{"compound": "Mo3N4Ti", "space_group": "P2/m, No. 10", "system": "+4.5% biaxial strain parallel to (001)", "method": "DFT-r2SCAN", "density of states within about 0.2 eV of the Fermi level [states/eV per atom]": 0.500, "energy relative to the unstrained cell [meV/atom]": 73.14, "mean in-plane stress, positive in tension [GPa]": 24.27}
{"compound": "GePdPtSi", "space_group": "P4mm, No. 99", "method": "DFT (LDA)", "elastic constant C13 [GPa]": 125.6, "elastic constant C33 [GPa]": 363.1, "elastic constant C44 [GPa]": 76.09, "Poisson's ratio (Hill average)": 0.334, "longitudinal speed of sound in a polycrystal [km/s]": 4.776, "transverse speed of sound in a polycrystal [km/s]": 2.386}
{"compound": "Br4H2LuSc", "space_group": "P-6m2, No. 187", "method": "r2SCAN+D3(BJ)", "volume [Å³/atom]": 20}
{"compound": "hexagonal BN", "method": "DFT (LDA)", "volume [Å³/atom]": 9, "lab value": "volume = 9.04 Å³/atom (diffraction)"}
{"compound": "Al5RuTi4", "space_group": "P4/mmm, No. 123", "method": "DFT-HSE06", "elastic constant C33 [GPa]": 158.4, "elastic constant C44 [GPa]": 116.2, "Poisson's ratio (Hill average)": 0.244, "longitudinal speed of sound in a polycrystal [km/s]": 7.221, "transverse speed of sound in a polycrystal [km/s]": 4.203, "elastic Debye temperature [K]": 555.4}
{"compound": "NbWSn2Te8", "space_group": "Pmm2", "method": "PET-OMat-S (machine-learned potential)", "remark": "doubtful: it includes the strain energy of another functional's geometry", "energy of formation [eV/atom]": -0.1}
{"compound": "MnTeS2", "space_group": "R-3m", "system": "+2% biaxial strain in the (0001) plane", "method": "DFT-r2SCAN", "density of states within about 0.2 eV of the Fermi level [states/eV per atom]": 0.557, "mean Fermi velocity [10⁵ m/s]": 4.757, "spin polarisation near the Fermi level [%]": 46.02, "largest spin moment on one atom [μB]": 4.072}
{"compound": "NbS", "space_group": "P-6m2", "system": "+0.75% biaxial strain in the (0001) plane", "method": "SG4", "density of states within about 0.2 eV of the Fermi level [states/eV per atom]": 0.599, "mean Fermi velocity [10⁵ m/s]": 5.844, "energy relative to the unstrained cell [meV/atom]": 1.585, "mean in-plane stress, positive in tension [GPa]": 2.421}
{"compound": "FeLuO6Sr2", "space_group": "Fm-3m, No. 225", "method": "WC", "remark": "not the ground state; doubtful: it includes the strain energy of another functional's geometry", "energy of formation [eV/atom]": -2.8}
{"compound": "Ge4SeTe3", "space_group": "Pm, No. 6", "method": "DFT-PBEsol", "elastic Debye temperature [K]": 257.4}
{"compound": "NiO6Pb2W", "space_group": "C2/m, No. 12", "method": "DFT-HSE06", "largest spin moment on one atom [μB]": 1.750}
{"compound": "CGaRe2", "space_group": "P63/mmc, No. 194", "method": "DFT-r2SCAN", "energy of formation [eV/atom]": 0.3}
{"compound": "2H-Ge", "method": "GFN1-xTB (tight binding)", "volume [Å³/atom]": 24, "lab value": "Ge (Fd-3m): volume = 22.64 Å³/atom (298 K, diffraction)"}
{"compound": "MoNiV2", "space_group": "P4/mmm, No. 123", "system": "at 3 GPa", "method": "PET-OMat-S (machine-learned potential)", "volume [Å³/atom]": 13}
{"compound": "CsNaPdSi2", "space_group": "P-6m2, No. 187", "method": "DFT-HSE06", "mean electron mass [m_e]": 0.36}
{"compound": "Be4FeSi", "space_group": "F-43m, No. 216", "method": "DFT-r2SCAN", "volume [Å³/atom]": 8}
{"compound": "GaSeS", "space_group": "Pmna", "method": "r2SCAN+D3(BJ)", "mean electron mass [m_e]": 0.58}
{"compound": "VPt3", "space_group": "Pm-3m", "method": "SOGGA", "remark": "doubtful", "net moment [μB/atom]": 0.3, "lab value": "saturation moment per atom = 0.025 μB (4.2 K, high-field magnetization to 150 kOe)"}
{"compound": "ZrPt2Ga", "space_group": "P42/mmc", "method": "DFT-PBEsol", "energy of formation [eV/atom]": -0.8}
{"compound": "Ni5Ti", "space_group": "Cmmm, No. 65", "method": "DFT-PBEsol", "energy of formation [eV/atom]": -0.3}
{"compound": "HfK2Li2S4", "space_group": "C2/m, No. 12", "system": "lattice fixed to that of K2Li2HfSe4", "method": "MGGAC", "remark": "doubtful", "mean electron mass [m_e]": 0.71}
{"compound": "C6H8N10O10", "space_group": "P-1, No. 2", "system": "at 1.5 GPa", "method": "HSE06+D3", "computed smallest direct gap [eV]": 3.451}
{"compound": "AgLi2PSe4", "space_group": "I-42m, No. 121", "method": "PET-MAD-S 1.6+D3(BJ) (machine-learned potential)", "volume [Å³/atom]": 23}
{"compound": "AgGdOSe", "space_group": "P4/nmm, No. 129", "system": "lattice fixed to that of LaAgOSe", "method": "DSH", "net moment [μB/atom]": 1.8}
{"compound": "columbite-type O2Sn", "system": "uniaxial [001] strain of +1.2%", "method": "DFT-r2SCAN", "median energy of the optical transitions [eV]": 9.537, "energy relative to the unstrained cell [meV/atom]": 1.185, "uniaxial stress, positive in tension [GPa]": 2.905}
{"compound": "Cd7SSe4Te2", "space_group": "R-3m, No. 166", "method": "DFT-HSE06", "computed band gap [eV]": 0.0}
{"compound": "C9H5F3MoO3", "space_group": "P1, No. 1", "system": "at 8 GPa", "method": "r2SCAN+D3(BJ)-ATM", "remark": "doubtful", "hole mass (harmonic mean over directions) [m_e]": 4.616}
{"compound": "Mn8Co10NiPd", "space_group": "I4/mmm", "system": "+2.4% biaxial strain in the (001) plane, other dimensions held", "method": "DFT-PBEsol", "net moment [μB/atom]": 1.8}
{"compound": "Br2CaPbSe2Tl2", "space_group": "R3m, No. 160", "system": "shear strain of +3.6% between the [0001] and [11-20] directions", "method": "optB88-vdW", "remark": "doubtful", "mean electron mass [m_e]": 0.53}
{"compound": "Al2HfO6Pb", "space_group": "Amm2, No. 38", "method": "TASK", "median energy of the optical transitions [eV]": 9.843}
{"compound": "Al5CuFe4", "space_group": "P4/mmm, No. 123", "method": "MACE-MPA-0 (machine-learned potential)", "shear modulus (Hill average) [GPa]": 84.07, "Young's modulus (Hill average) [GPa]": 210.4, "elastic constant C11 [GPa]": 197.9, "elastic constant C12 [GPa]": 113.2, "elastic constant C13 [GPa]": 110.6, "elastic constant C33 [GPa]": 205.2}
{"compound": "As2Be4KP", "space_group": "R-3m, No. 166", "system": "lattice fixed to that of RbBe4As2P", "method": "DFT-r2SCAN", "computed band gap [eV]": 0.5}